Computed values

* Ru6ZrSrSi4 (P6/mmm): DFT-LDA calculated band gap Eg 0.0 eV
* ordered In0.5Ga0.5S (P-3m1), -0.75% biaxial strain in the (0001) plane: HSE06@PBE calculated band gap Eg 2.0 eV
* monoclinic hafnium oxide: DFT (PBE) calculated band gap Eg 4.2 eV [expt.: band gap = 5.7 eV (monoclinic)]
* BaHgO2 (R-3m): HSE06 hybrid DFT calculated band gap Eg 3.9 eV
* AlBN2 (R3m), -1% biaxial strain in the (0001) plane: PBE0@PBE calculated band gap Eg 5.0 eV
* matlockite-type SrFCl (P4/nmm): HSE06 hybrid DFT calculated band gap Eg 7.3 eV
* WHfO4 (Cmmm), -1% uniaxial strain along [001]: DFT (PBEsol) calculated band gap Eg 0.0 eV
* B2NP (P-6m2), at 3 GPa: GFN1-xTB (tight binding) calculated band gap Eg 0.6 eV
* MoV2TaCN3 (P3m1): DFT (PBE) calculated band gap Eg 0.0 eV
* α-cesium tin bromide: DFT (PBEsol) calculated band gap Eg 0.2 eV
* MoWS3Te (P3m1), +1% biaxial strain in the (0001) plane: PBE+D3(BJ) calculated band gap Eg 0.4 eV
* HfSiC2 (P6_3mc), +1.6% biaxial strain in the (0001) plane: HSE06 hybrid DFT calculated band gap Eg 2.1 eV
* Al2Ga2N3P (Pm): DFT (PBEsol) calculated band gap Eg 0.0 eV
* CdPO3 (R3): PBE0@PBE calculated band gap Eg 3.0 eV
* ordered Zr0.5Ti0.5O2 (I-4m2), -1.5% uniaxial strain along [001]: HSEsol calculated band gap Eg 3.5 eV [expt.: unstrained Zr0.5Ti0.5O2 (alloy, Pbcn): band gap = 3.65 eV (diffuse reflectance at room temperature)]
* rock-salt lithium fluoride, +1.6% uniaxial strain along [001]: GW (G0W0@LDA) calculated band gap Eg 14.0 eV [expt.: unstrained LiF (Fm-3m): band gap = 13.7 eV (single crystal, direct)]
* In4GaAlSb6 (P3m1): r2SCAN meta-GGA calculated band gap Eg 0.0 eV
* Sn2LaNaO6 (Fm-3m): GW (G0W0@PBE) calculated band gap Eg 3.2 eV
* ordered Si0.5Ge0.5 (R3m), +0.5% biaxial strain in the (0001) plane: GFN1-xTB (tight binding) calculated band gap Eg 0.2 eV [expt.: Si0.5Ge0.5 (alloy, amorphous): optical gap = 1.43 eV (film, hydrogenated a-Si,Ge:H, about 50 at.% Ge, magnetron sputtered, Tauc plot)]
* BeO (beryllium oxide) (F-43m), +0.8% biaxial strain in the (111) plane: PBE0@PBE calculated band gap Eg 9.3 eV [expt.: unstrained BeO (bromellite, P63mc): band gap = 10.2 eV]
* TiO2 (titanium dioxide) (Pbcn), on the lattice of SnO2: r2SCAN0 calculated band gap Eg 4.6 eV [expt.: TiO2 (TiO2(B)): band gap = 3.0 eV (n-type)]
* Ta3Hf2C5 (C2/m): r2SCAN meta-GGA calculated band gap Eg 0.0 eV
* Ti2NbVO8 (Pmmm), -1% biaxial strain in the (100) plane: DFT (PBE) calculated band gap Eg 0.0 eV
* CdSnSe2 (P4/mmm), -2.4% uniaxial strain along [001]: r2SCAN meta-GGA calculated band gap Eg 0.0 eV